DFT results

| Compound | Symmetry | Case | experiment | Theory | Remark | Result |
|---|---|---|---|---|---|---|
| Li2Ni3F12 | Cmm2 | element: Li, temperature: 600, vacancies: 2 | - | PET-OMat, by classical dynamics | an upper limit | log₁₀ of the lithium self-diffusion coefficient (or its upper limit) from molecular dynamics with a universal machine-learning potential at 600 K with 2% of Li sites vacant -5.34 cm²/s; log10 partial ionic conductivity of lithium at 600 K with 2% of Li sites unoccupied (MD with a universal ML force field, value or upper bound) -0.73 S/cm |
| Cd(OH)Cl·2H2O | Cm | - | - | r2SCAN+rVV10 | - | crystallographic density Dx 3.14 g/cm3; decomposition energy (negative if stable) 36 meV/atom; cohesive energy of the solid 3.42 eV atom⁻¹ |
| AlCrO2 | R-3m | - | - | r2SCAN+U | - | formation energy from the elements -2.45 eV atom⁻¹ |
| BaYCuCoO5 | P4mm | - | - | r²SCAN | - | crystallographic density Dx 6.28 g/cm3; decomposition energy (negative if stable) 14 meV/atom; cohesive energy of the solid 5.51 eV atom⁻¹ |
| Li2SiP2 | I-42d | - | - | HSE06 | - | calculated minimum direct energy gap 2.27 eV; crystallographic density Dx 1.99 g/cm3 |
| MnO(OH)2 | P-1 | - | - | r2SCAN+U | - | magnetic moment 0.00 μB per atom |
| LiMgCoH6 | P4/nmm | - | - | r²SCAN | - | calculated band gap 2.83 eV |
| PbMnCl6 | R-3m | - | - | r2SCAN+rVV10 | - | mean atomic volume 25.3 Å^3/atom |
| Be4SiN4 | I2_13 | - | - | r²SCAN | - | calculated minimum direct energy gap 3.95 eV |
| Ra2HgBi2 | I4/mmm | - | - | r2SCAN+rVV10 | - | crystallographic density Dx 7.26 g/cm3; cohesive energy of the solid 2.51 eV atom⁻¹; DOS at EF 0.011 per eV per atom |
| BaNiF5 | Immm | - | - | r2SCAN+U | - | largest atomic magnetic moment 0.91 μ_B; μ_0M_s 0.00 T; energy gain of the FM state over the most stable alternative spin configuration -53 meV per magnetic atom |
| Ca2FeSbO6 | R3 | - | - | r2SCAN+U | - | calculated band gap 2.56 eV |
| CaMoO3 | Pnma | - | formation enthalpy = -299.4 kcal/mol (298 K) | r2SCAN+U | - | formation energy from the elements -2.63 eV atom⁻¹ |
| BaMg4CdP4 | P-3m1 | - | - | r²SCAN | - | magnetic moment 0.00 μB per atom |
| Mg3Ni2F12 | R3 | - | - | r2SCAN+U | the magnetic order is undecided | largest atomic magnetic moment 1.75 μ_B; μ_0M_s 0.12 T; energy gain of the FM state over the most stable alternative spin configuration 0.0 meV per magnetic atom |
| Li4SrP2 | R-3m | - | - | a fit to the RPA's screening (on r2SCAN's bands) | - | inverse screening length μ 1.16 Å⁻¹ |
| TaRuB | Pmma | - | - | r²SCAN | - | mean atomic volume 12.1 Å^3/atom |
| NaInSe2 | R-3m | - | volume = 23.79 Å³/atom (diffraction) | HSEsol | - | mean atomic volume 23.4 Å^3/atom |
| C2N2S | Cm | - | - | r2SCAN+D4 | - | calculated minimum direct energy gap 4.25 eV |
| Ti2Bi | I4/mmm | no spin | - | r²SCAN | - | crystallographic density Dx 8.27 g/cm3; cohesive energy of the solid 4.08 eV atom⁻¹; DOS at EF 1.04 per eV per atom |
| cesium hexafluorozirconate | R-3m | - | - | r²SCAN | - | formation energy from the elements -3.68 eV atom⁻¹ |
| AgIrF6 | P42/mcm | - | - | PBE | - | largest atomic magnetic moment 0.85 μ_B; μ_0M_s 0.19 T; absolute value of the spin polarization at EF 100 %; energy gain of the FM state over the most stable alternative spin configuration 10 meV per magnetic atom |
| Cr4B6O15 | P21 | - | - | r2SCAN+U | - | formation energy from the elements -2.53 eV atom⁻¹ |
| beta-NiO(OH) | C2/m | - | NiO(OH) (phase not stated): formation enthalpy = -391.2 kJ/mol (298 K) | r2SCAN+U | - | formation energy from the elements -1.01 eV atom⁻¹ |